DFT results

DFT-PBEsol predicts that the intermetallic Sr<sub>2</sub>Pt<sub>2</sub>InSn<sub>3</sub>(010) surface (Cm, no. 8) (4.4 Å film) has a work function of 3.72 eV.
DFT (r2SCAN) gives a neutral vacancy on the Mo sublattice (VMo) in intermetallic Hf<sub>2</sub>MoGa<sub>5</sub> (I4/mmm, no. 139) (32-atom cell) an average displacement of first-nearest-neighbor atoms away from the defect site of 0.024 Å and a largest host-atom relaxation distance of 0.066 Å.
r²SCAN+rVV10 predicts that a substitutional I impurity at the Se site (ISe) (site 3 of 4) in NbS<sub>2</sub>Se<sub>2</sub>W (P3m1, no. 156) (1 in 16) has an energy of substitution of 0.04 eV.
DFT-PBEsol gives orthorhombic gadolinium scandium oxide a volume of 12.3 Å³ per atom. When it is measured, the volume is 12.47 Å³/atom (diffraction).
DFT (LDA) gives a substitutional Li impurity at the Cu site (LiCu) in As<sub>2</sub>CuSe (P3m1, no. 156) (1 in 9) an electronic DOS in a window of about ±0.4 eV centered on the Fermi energy of 0.497 states/eV per atom.
WC predicts that In substituting for Ga (site 3 of 7) in Ga7P4As2Sb (R3m) (1 in 21) (remark: doubtful: it includes the strain energy of another functional's geometry) has an energy of substitution of 0.35 eV.
hybrid DFT (HSE06) gives Hg2CuTi-type CoGaMn<sub>2</sub> (remark: doubtful: it includes the strain energy of another functional's geometry) a formation energy of 0.17 eV atom⁻¹.
PET-MAD-S 1.6 (machine-learned potential) gives the (10-10) surface of Zr6PdSe2 (P-62m) (12.9 Å film) a surface energy of 1.24 J m⁻².
DFT-PBEsol gives In substituting for Mg in MgY2Rh (P4/mmm) (1 in 8) an electronic DOS in a window of about ±0.4 eV centered on the Fermi energy of 0.762 states/eV per atom.
DFT (LDA) predicts that a neutral N interstitial in La2PtAl3 (R-3m) (24-atom cell) has an electronic DOS in a window of about ±0.4 eV centered on the Fermi energy of 0.573 states/eV per atom.
hybrid DFT (HSE06) predicts that the Hg<sub>2</sub>S<sub>4</sub>Si(101) surface (I-42m, no. 121) (15.1 Å film) has a calculated smallest direct gap of 2.847 eV.
DFT (r2SCAN) gives a neutral Ru-on-Ir antisite in Mo5RuIrAl (Pmm2) (32-atom cell, from the pure elements) an E<sub>form</sub> of 0.70 eV.
DFT (r2SCAN) predicts that the intermetallic Ta<sub>2</sub>WMo(110) surface (P4mm, no. 99) (9.0 Å film) has an electronic DOS in a window of about ±0.2 eV centered on the Fermi energy of 0.872 states/eV per atom.
MVS gives the (101) face of hafnium aluminum phosphide (Hf<sub>4</sub>AlP) (P4/mcc, no. 124) (6.1 Å film) an electronic DOS in a window of about ±0.2 eV centered on the Fermi energy of 0.731 states/eV per atom.
DFT-PBEsol predicts that CsHNaP (P3m1, no. 156) has a C<sub>13</sub> of 8.17 GPa, a C<sub>33</sub> of 19.89 GPa, a C<sub>44</sub> of 8.61 GPa and a Poisson's ratio ν<sub>H</sub> in the Hill approximation of 0.254.
hybrid DFT (HSE06) predicts that Pt substituting for Ni in HfNiSi2 (P4/nmm) (1 in 8) has an electronic DOS in a window of about ±0.4 eV centered on the Fermi energy of 0.431 states/eV per atom.